First-principles data

1. MgCdZnO3 (space group Cm): DFT (PBE) calculated band gap 0.78 eV
2. cubic SrTiO3 (space group Pm-3m), +2% uniaxial strain along [001]: HSE06 hybrid DFT calculated band gap 3.19 eV; vs expt.: unstrained SrTiO3 (Pm-3m): band gap = 3.24 eV (powder, diffuse reflectance)